Compound, Symmetry, Theory, Average volume per atom [Å3/atom], lab value
Al8ZrY3, P3m1, r2SCAN, 19.5, -
SrRb4F6, R-3c, r2SCAN, 21.4, -
Fe4TaZr5, P4/mmm, r2SCAN, 17.1, -
K3SbN3O9F3, Cmc2_1, r2SCAN, 15.0, volume = 15.19 Å³/atom (diffraction)
PtCa2GeSi2, Fmmm, r2SCAN, 21.2, -
Ca2AuAs2, C2/m, r2SCAN, 23.7, -
AlAu8Ti2, Immm, r2SCAN, 17.2, -
La2Au2As3, C2/m, r2SCAN, 24.2, -
Nb2NiIr5, Amm2, r2SCAN, 14.5, -
PuAc2Tl3Se6, C2/m, r²SCAN+rVV10, 32.5, -
Cu3Mg2Ca, P6_3/mmc, r2SCAN, 18.0, -
C10H11FeN4O3S, P-1, r²SCAN+rVV10, 10.3, -
Sr3OSe2, C2/c, r²SCAN+rVV10, 27.4, -
CuTl2LiS2, Ibam, r²SCAN+rVV10, 20.8, -
Ni8BaAs4, I4/m, r2SCAN, 14.8, -
CdBaPH, R-3m, r2SCAN, 23.3, -
CsHSeO3, P-1, r2SCAN, 17.9, -
NiSc3, Pnma, r2SCAN, 20.5, -
Ga4CuRh3Y2, P-4m2, r2SCAN, 17.5, -
Sn3Nb2Ti4C3, C2/c, r2SCAN, 15.2, -
ScCu3Te4, P-43m, r²SCAN+rVV10, 25.3, -
IrZr6Ge2, P-62m, r2SCAN, 20.3, -
Nb3Ta7, P2_1/m, r2SCAN, 18.0, -
BiIn5Mg6, Cmmm, r2SCAN, 23.5, -